Within HISS, Ti2W (I4/mmm, no. 139) (-1.5% biaxial strain in the (001) plane) is found to have an average volume per atom of 16.6 Å³ per atom.
Li2H4O2BrI (Pmm2, no. 25) (+0.5% uniaxial strain along [001]) was studied in r2SCAN+D3(BJ), where its strain-induced change in total energy equals 0.036 meV per atom and its uniaxial stress (tension positive) equals 0.169 GPa.
Within r2SCAN, HfZrSi (Ima2, no. 46) is found to have an average volume per atom of 19.0 Å³ per atom.
Within r2SCAN, MoTa2W3 (Amm2) is found to have an average volume per atom of 16.4 Å³ per atom.
Within PET-MAD-S 1.6 (machine-learned potential), Te3SeO8 (C2) (at 4 GPa) is found to have a lowest Γ-point phonon frequency excluding acoustic modes (imaginary reported as negative) of 71.03 cm^-1.
Within r2SCAN+D3(BJ), alpha-O (C2/m) (at 3 GPa) is found to have an average volume per atom of 13.0 Å³ per atom.
In experiments on LaGa2 (P6/mmm), the volume is 23.79 Å³/atom (diffraction). Within PET-MAD-S 1.6 (machine-learned potential), LaGa2 (I4_1/amd, no. 141) is found to have an average volume per atom of 23.6 Å³ per atom.
As measured, Mg3Nd (Fm-3m) has an ordered moment of 1.3 μB (DO3, for Nd, 2 K, neutron diffraction). Mg3Nd (Fm-3m, no. 225) was studied in PBEsol+U (remark: doubtful: the run may have ended in a false, metastable or unconverged electronic or spin state), where its electronic DOS in a window of about ±0.4 eV centered on the Fermi energy equals 1.507 states/eV per atom, its near-EF spin polarization equals 51.71 % and its largest atomic spin magnetic moment equals 3.664 μB.
CsK2Br3 (I4/mmm, no. 139) was studied in r2SCAN, where its electron band mass equals 0.40 m0.
Within HSE06, ZrCo3B (Pm-3m, no. 221) is found to have a polycrystalline Poisson's ratio ν (Hill average) of 0.294, a polycrystalline longitudinal elastic wave velocity vl of 6.849 km s⁻¹, a vt (polycrystal) of 3.699 km s⁻¹ and an elastic Debye temperature θD of 551.1 K.
Within HSEsol, Al2BAs3 (P3m1, no. 156) is found to have a calculated E_gap of 1.17 eV.
Within HSE12s, PdAuZn (I4mm) (+1.5% biaxial strain in the (001) plane) is found to have an average volume per atom of 15.5 Å³ per atom.
Within LDA, CdZn3S4 (Amm2, no. 38) (-1.6% biaxial strain in the (001) plane) is found to have an average volume per atom of 19.7 Å³ per atom.
Fe4Ga4SiGe (C2/m, no. 12) was studied in optB86b-vdW (remark: not the ground state), where its electronic DOS in a window of about ±0.4 eV centered on the Fermi energy equals 0.822 states/eV per atom, its near-EF spin polarization equals -58.32 % and its largest atomic spin magnetic moment equals 1.585 μB.
ZrNb2C2 (R-3m, no. 166) was studied in HSE06, where its calculated E_gap equals 0.00 eV.
Within r2SCAN, SnHfSi2O7 (C2, no. 5) is found to have a ΔHf of -2.87 eV atom⁻¹.